Computed values

DFT-r2SCAN predicts that BaCaFe [P2_1/m] has a net magnetization of 0.8 μ_B/atom.
DFT-PBEsol predicts that YLu3Co4C4 [I-42m] has a net magnetization of 0.1 μ_B/atom.
MS2 gives CaFe2Si2N [I4/mmm] a net magnetization of 0.5 μ_B/atom.
HSE03 predicts that Zn2Co2N [P4/mmm] has a net magnetization of 0.4 μ_B/atom.
AK13 gives Zn5NiO6 [C2/m] a net magnetization of 0.2 μ_B/atom.
DFT-PBEsol predicts that YNiO3 [R-3c] (in the LaNiO3 lattice) has a net magnetization of 0.1 μ_B/atom.
DFT (LDA) gives inverse Heusler Mn2FeGa [F-43m] (remark: doubtful) a net magnetization of 0.3 μ_B/atom. In experiments on Mn2FeGa (tetragonal Heusler (D0_22-type), I4/mmm), the saturation moment per atom is 0.1775 μB (5 K, magnetometry).
DFT-PBEsol predicts that TbSc4 [Fmmm] has a net magnetization of 0.0 μ_B/atom.